Computed values

Crystal; Space group; System; lab value; Method; Result
ordered In0.25Al0.75As; P-43m, cubic; substitutional Fe impurity at the Al site (Fe_Al); -; the study of a defect (r²SCAN, against HSE06's band edges); defect's formation energy in mid-gap, under the growth that favours it 0.91 eV
fcc indium metal; -; -; -; r²SCAN+rVV10; formation energy 0.00 eV/atom
CaZn15Si8O40(20-1) surface; P1, triclinic; -; -; DFT-r2SCAN; surface energy 0.69 J/m2
BaSr3Ti4O12; I4mm, tetragonal; -; Ba0.25Sr0.75TiO3 (alloy, Pm-3m): band gap 3.4 eV (film, UV-vis spectrophotometry); DFT-HSE06; calculated band gap 3.39 eV
Tl3GdI6; C2, monoclinic; -; -; r²SCAN+U, at the ground state's structure; estimated depth of Ce³⁺'s 5d level below the conduction band 0.71 eV
double perovskite Ba2MnWO6; Fm-3m; start: HSE06; -; spin-polarised G0W0 from HSE06; margin from the conduction edge up to the lowest empty d level by G0W0 from HSE06 0.00 eV
BaCu2O2; I41/amd, tetragonal; -; -; DFT-HSE06; calculated band gap 2.58 eV
FeCo6In3; P21/m, monoclinic; -; -; DFT-r2SCAN; "shear modulus 70 GPa; Young's modulus 180 GPa"